First-principles data

Compound, Symmetry, Case, Functional, Remark, Result, observed
RbAg2CuS2, I4/mmm, -, r²SCAN, without LO-TO splitting, highest optical phonon frequency at Γ 428 cm-1, -
Nowotny–Juza LiZnP, -, -3% biaxial strain in the (111) plane, SevenNet-l3i5 (machine-learned potential), -, strain-induced change in total energy 14.04 meV atom⁻¹; mean biaxial stress (tension positive) -4.976 GPa, -
Ga₂Al₃P₃As₂, R3m, -, r²SCAN, -, theoretical E_g^dir 1.804 eV, -
ordered Mg₀.₅Cd₀.₅, P4/mmm, -, r²SCAN, -, density of electronic states g(E) within roughly 0.2 eV on either side of the Fermi level 0.314 states/eV per atom; direction-averaged Drude plasma frequency 8.776 eV; Drude ħω_p (ab-plane component) 8.473 eV; Drude plasma energy ħω_p along the c axis 9.353 eV; direction-averaged ρλ 9.193 10⁻¹⁶ Ω m²; basal-plane ρλ 9.824 10⁻¹⁶ Ω m², -
CsMgZn3Bi3, Pmm2, -, r2SCANh, -, atomic volume 31 Å^3/atom, -
Na₃PTe₄, I-43m, -, DFT-LDA, doubtful: it includes the strain energy of another functional's geometry, E_f -0.5 eV/atom, -
Sc₂H₂ClBr₃, P3m1, -, rVV10, -, m_h* (harmonic average over directions) 1.753 m_0; Hill-averaged shear modulus G_H 18.91 GPa; modulus of elasticity (Hill average) 48.18 GPa; elastic stiffness coefficient c11 112.7 GPa; elastic stiffness coefficient c12 33.88 GPa, -
BiGaO₃, Cm, +2% biaxial strain in the (001) plane, MACE-MPA-0 (machine-learned potential), -, strain-induced change in total energy 5.974 meV atom⁻¹; mean biaxial stress (tension positive) 3.295 GPa, -
Ti₂FeIr₂PtAl₂, P-4m2, -, GGA-PBEsol, without LO-TO splitting, highest optical phonon frequency at Γ 373 cm-1, -
Ge₂MnTe₄, C2/m, -, r²SCAN, -, E_f -0.1 eV/atom, -
Mg₂ZnSeTe₂, I-4m2, -, GGA-PBEsol, -, atomic volume 29 Å^3/atom, -
Ge₆SiC, R3m, -, DFT-LDA, -, density of electronic states g(E) within roughly 0.2 eV on either side of the Fermi level 0.062 states/eV per atom, -
tetragonal SiS2, I-42d, -, DD-r2SCANH, -, theoretical energy band gap 4.7 eV, -
LiLuNiSn, F-43m, -1% biaxial strain in the (001) plane, SevenNet-l3i5 (machine-learned potential), -, strain-induced change in total energy 1.229 meV atom⁻¹; mean biaxial stress (tension positive) -1.172 GPa, -
MgZn4Se4Te, Imm2, on the lattice of CdZn4Se4Te, TM, -, theoretical energy band gap 1.3 eV, -
Au2AgZn, P4/mmm, at 12 GPa, AM05, -, atomic volume 15 Å^3/atom, -
Zr₂CN, P3m1, -, PET-MAD-S 1.6 (machine-learned potential), -, atomic volume 13 Å^3/atom, -
CaZrIr2, P4/mmm, -, SOGGA, without LO-TO splitting, highest optical phonon frequency at Γ 261 cm-1, -
Mg2Ru2P, P4/mbm, -, r2SCAN+SOC, -, atomic volume 16 Å^3/atom, -
Hf₂Ta₃Pt, R-3m, -, mBEEF, -, E_f -0.4 eV/atom, -
galena (PbS), Fm-3m, +1% uniaxial strain along [110], DFT-LDA, -, theoretical energy band gap 0.0 eV, "unstrained PbS (Fm-3m): band gap = 0.41 eV (powder, diffuse reflectance)"
cinnabar (HgS), P3221, -, DFT-LDA, without LO-TO splitting, highest optical phonon frequency at Γ 321 cm-1, highest zone-centre phonon = 342 cm⁻¹ (Raman and infrared spectroscopy)
In₄GaP₄Bi, Imm2, -, r2SCAN+SOC, -, atomic volume 27 Å^3/atom, -
BiHBr₂, P6₃/mmc, on the lattice of YHBr2, CAM-B3LYP, -, theoretical energy band gap 3.6 eV, -